Simulation summary

Q: What does PBEsol give for the (001) surface of Au6Ag5Ge (Immm) (12.2 Å film) (remark: doubtful: the k-mesh, or the interpolation on it, may be too coarse)?
A: The workfunction is 4.8 eV.

Task: estimate the rVV10 result for the (110) surface of IrNiCuAl (F-43m) (8.2 Å film) (remark: doubtful: it includes the strain energy of another functional's geometry).
Answer: surface energy 2.0 J/m2

Q: What does r2SCAN+D3(BJ)-ATM give for Y substituting for Zr in rock salt ZrN (Fm3̄m) (1 out of 16) (remark: doubtful)?
A: The substitutional energy is 0.0 eV.

Task: estimate the GAM result for orthorhombic CaVO₃.
Answer: density of states N(E) averaged over approximately EF ± 0.4 eV 0.445 states/eV per atom

Q: What does MACE-MPA-0 (machine-learned potential) give for the (101) surface of ScCr2Ga4 (I4/mmm) (3.9 Å film)?
A: The surface energy is 1.1 J/m2.

Q: What does MACE-MPA-0 (machine-learned potential) give for Cu2Ag7 (P-31m)?
A: The C44 is 24.59 GPa, the ν (Hill average) is 0.361, the longitudinal acoustic velocity (polycrystalline average) is 3.597 km/s, the transverse sound velocity vt of the polycrystalline aggregate is 1.676 km/s and the θD^el is 219.3 K.

Q: What does r2SCAN give for Pd6MnNiS8 (P2/m)?
A: The formation enthalpy is -0.5 eV per atom.

Q: What does PBEsol give for zinc-blende ScN (F-43m)?
A: The B0 is 149 GPa.
Experimentally, ScN (Fm-3m) has a bulk modulus of 221 GPa (powder, synchrotron XRD in a diamond anvil cell to 53.9 GPa).

Q: What does PBEsol give for Ca substituting for Bi in anti-ThCr2Si2-type La₂BiO₂ (1 out of 5)?
A: The density of states N(E) averaged over approximately EF ± 0.4 eV is 0.143 states/eV per atom.

Task: estimate the r2SCAN result for the (112̄0) face of Sr₂AuAl (R3m) (9.0 Å thin film).
Answer: density of states N(E) averaged over approximately EF ± 0.2 eV 0.870 states/eV per atom

Task: estimate the LDA (VWN) result for Nb substituting for Ti in AlB2-type TiB₂ (doped with 12.5% niobium).
Answer: density of states N(E) averaged over approximately EF ± 0.4 eV 0.178 states/eV per atom

Task: estimate the HSE06 result for CuAu₃Ag₂In₄Sn₂ (Fmm2).
Answer: density of states N(E) averaged over approximately EF ± 0.4 eV 0.307 states/eV per atom and alloy formation enthalpy from the P4̄m2 parent compounds Au₂AgIn₂Sn and Cu₂AgIn₂Sn 0.902 meV/atom

Q: What does PET-OMAD-S (machine-learned potential) give for a neutral vacancy on the Pd sublattice (site 2 of 4) in NbPd₉Al₂ (P4/mmm) (48-site supercell, all Δμ = 0 relative to the elemental phases)?
A: The formation enthalpy is 1.7 eV.

Q: What does PBEsol give for a neutral Bi vacancy in CuSnBiSe3 (P21/m) (24-atom cell, from the pure elements)?
A: The formation enthalpy is 1.4 eV.

Q: What does HSEsol give for the (110) face of ordered Hf₀.₅Ti₀.₅Ge₂ (C2/m) (11.8 Å thin film)?
A: The density of states N(E) averaged over approximately EF ± 0.2 eV is 0.454 states/eV per atom.

Task: estimate the PBEsol result for Mn4FeAl5 (P4/mmm).
Answer: volume per atom 12 Å^3/atom